Calculated properties

## Ni3Th9O16 (P-3m1), neutral O vacancy, O-rich
r2SCAN meta-GGA results
formation energy: 6.1 eV

## Al1 Cu1 Ni2 Pt9 Zn3 (Pmmm), (1 0 1) surface
RPBE results
remark: on the NiPt5ZnAl side of (101), O next to Al, H to Pt
barrier to splitting gaseous H2O in RPBE: 0.25 eV
barrier to splitting adsorbed H2O in RPBE: 0.51 eV
transition-state energy for splitting H2O in RPBE: 0.25 eV
energy of H2O's fragments side by side in RPBE: -0.30 eV

## Cu18 Ga8 Gd1 In9 O36 (P3m1)
r2SCAN meta-GGA results
remark: the magnetic order is undecided
magnetic moment: 0.1 μB/atom

## Pd1 Pt4 Sb1 Si1 (P4/mmm)
r2SCAN meta-GGA results
density: 15.36 g/cm³
cohesive energy: 5.36 eV/atom
states at Fermi level: 0.34 per eV per atom

## F3 Pb1 Tl1 (Pnma)
HSE06 hybrid DFT results
calculated band gap: 3.9 eV

## Co1 Fe1 Zr1 (Imma)
r2SCAN meta-GGA results
shear modulus: 68 GPa
Young's modulus: 176 GPa

## Ba2Ge5Si3O18 (P-6)
r2SCAN+U ΔSCF, scaled to measurement results
estimated energy of Ce³⁺'s lowest 4f-5d absorption: 3.63 eV

## bismuth oxyselenide (I4/mmm)
r2SCAN+D4 results
density: 9.55 g/cm³
energy above competing phases: -61 meV/atom

## La2 N1 Sb1 (P4/nmm)
HSE06 hybrid DFT results
calculated least direct gap: 0.13 eV
calculated band gap with spin-orbit coupling: 0.00 eV

## AgAlF6 (R-3), (01-12) surface
HSE06, as a correction to r2SCAN+rVV10 results
remark: about 0.9 eV more on a face of like energy
ionisation energy by HSE06: 10.92 eV
electron affinity by HSE06 at the most stable face: 8.03 eV

## Ag7 Gd1 Hg1 Se8 Sn3 Te4 (P1)
HSE06 hybrid DFT results
calculated band gap: 1.1 eV

## BaLaY4O8 (Amm2)
r2SCAN meta-GGA results
surface energy of the lowest termination of the easiest face: 0.54 J/m²
work function of the lowest termination of the easiest face: 2.15 eV

## Pd6 Sn1 Y1 (Fm$\bar{3}$m)
r2SCAN meta-GGA results
formation energy: -0.7 eV/atom

## Hf1 Mg1 N2 (P$\bar{6}$)
r2SCAN meta-GGA results
density: 5.74 g/cm³
cohesive energy: 5.85 eV/atom

## Mg5Pt6Pb (P4/nmm)
r2SCAN meta-GGA results
density: 12.12 g/cm³
energy above competing phases: 43 meV/atom
cohesive energy: 4.55 eV/atom
states at Fermi level: 0.28 per eV per atom

## boron monoselenide (R3m)
r2SCAN+D4 results
barrier to sliding: 0.85 meV/Å²
barrier to sliding, at the harder gap if there are two: 0.85 meV/Å²

## scandium orthoniobate (C2/m)
HSE06 hybrid DFT results
calculated least direct gap: 5.31 eV
lab value: ScNbO4 (monoclinic wolframite-type, P2/c): band gap = 4.8 eV (powder, UV-vis diffuse reflectance)

## Ac2Te3O12 (C2/c), (010) surface
r2SCAN meta-GGA results
ionization potential: 7.0 eV

## Mn1 Ru2 Te1 (Fm$\bar{3}$m)
r2SCAN meta-GGA results
density: 10.51 g/cm³
energy above competing phases: 289 meV/atom
cohesive energy: 4.53 eV/atom
states at Fermi level: 0.49 per eV per atom

## Ba4 Pt1 Se3 (I4/mmm)
r2SCAN+rVV10 results
shear modulus: 23 GPa
Young's modulus: 58 GPa

## Te3 Tl1 W3 (P6$_{3}$/m), (11$\bar{2}$0) surface
r2SCAN+rVV10 results
surface energy: 0.3 J/m2

## Ba2 Ca2 Cs1 H5 S6 Sr4 (I4/mmm)
r2SCAN meta-GGA results
magnetic moment: 0.0 μB/atom

## Ag3 Sc1 (I4/mmm)
r2SCAN meta-GGA results
formation energy: -0.2 eV/atom

## BeIn2SiO6 (C2)
r2SCAN meta-GGA results
density: 5.55 g/cm³
energy above competing phases: 71 meV/atom
cohesive energy: 5.40 eV/atom

## Cd1 Lu2 Se4 (Pnma), (0 1 1) surface
r2SCAN+rVV10 results
surface energy: 0.8 J/m2

## B1 F7 N2 O1 S2 (P2$_{1}$/m)
DD-r2SCANH results
calculated band gap: 10.9 eV

## Ag1 La4 Na1 O8 (Cmmm), spin-restricted
r2SCAN meta-GGA results
volume: 15 Å³/atom

## F1 N1 Y2 (R$\bar{3}$m)
r2SCAN meta-GGA results
formation energy: -2.2 eV/atom

## Sn(PO$_{4}$)F·H$_{2}$O (P2$_{1}$/c)
r2SCAN meta-GGA results
density: 3.53 g/cm³
cohesive energy: 4.53 eV/atom

## Na3 O12 S3 V1 (R$\bar{3}$)
r2SCAN meta-GGA results
volume: 12 Å³/atom
lab value: volume = 12.47 Å³/atom (293 K, diffraction)

## As2 O6 Sn1 Tl2 (P$\bar{3}$m1)
r2SCAN+rVV10 results
shear modulus: 21 GPa
Young's modulus: 54 GPa

## Cu1 K1 Te1 (P6$_{3}$/mmc), light: sun, lifetime: 1, gap: HSE06, bands: semilocal
a photovoltaic cell's simulation (drift-diffusion, with HSE06's gap and AMSET on r2SCAN's bands) results
cell efficiency in sunlight: 19.2 %
open-circuit voltage in sunlight: 1.02 V
short-circuit current per watt in sunlight: 228 mA/W
fill factor in sunlight: 82 %